PbO (P4/nmm)
functional: rVV10
lattice constant a: 4.081 Å
lattice constant c: 4.991 Å
measured: a = 3.947 Å (litharge (red, α, B10 type))

CaWO4 (I4_1/a, tetragonal), Mn_W defect, 25% Mn
functional: HSE
lattice constant a: 5.212 Å
lattice constant c: 11.52 Å
mean distance from the doped site to its 4 nearest neighbours: 1.632 Å
change in volume per atom: -0.931 %

CaLa2ZrO6 (P2_1/c, monoclinic)
functional: HSE
lattice constant a: 5.779 Å
lattice constant b: 6.002 Å
lattice constant c: 10.16 Å
density: 5.772 g/cm³
mean distance to the nearest neighbour: 2.171 Å
β of the conventional cell: 124.5 °

CsAuNH3 (C2/c, monoclinic)
functional: GGA-PBEsol
lattice constant a: 7.724 Å
lattice constant b: 6.791 Å
lattice constant c: 16.04 Å

LaPd7 (Fm-3m, cubic), Y_La defect, 1 in 4
functional: r²SCAN
lattice constant a: 8.071 Å
mean distance from the doped site to its 12 nearest neighbours: 2.822 Å
change in volume per atom: -0.970 %

CaCu2O3 (Pmmn, orthorhombic)
functional: r²SCAN
lattice constant a: 4.074 Å
lattice constant b: 10.12 Å
lattice constant c: 3.549 Å
measured: a = 9.946, b = 4.079, c = 3.46 Å (on the paper's own axes)

SnGe6Si (P3m1), As substituting for Ge (site 8 of 12), 1 in 36
functional: r²SCAN
lattice constant a: 4.074 Å
lattice constant c: 26.71 Å
mean distance from the doped site to its 4 nearest neighbours: 2.584 Å
change in volume per atom: 0.492 %

DyAl, film, in (110) orientation,, about 10 Å thick
functional: GGA-PBEsol
lattice constant a: 3.557 Å
lattice constant b: 5.031 Å
mean distance to the nearest neighbour: 3.076 Å
height between the outermost atoms: 8.117 Å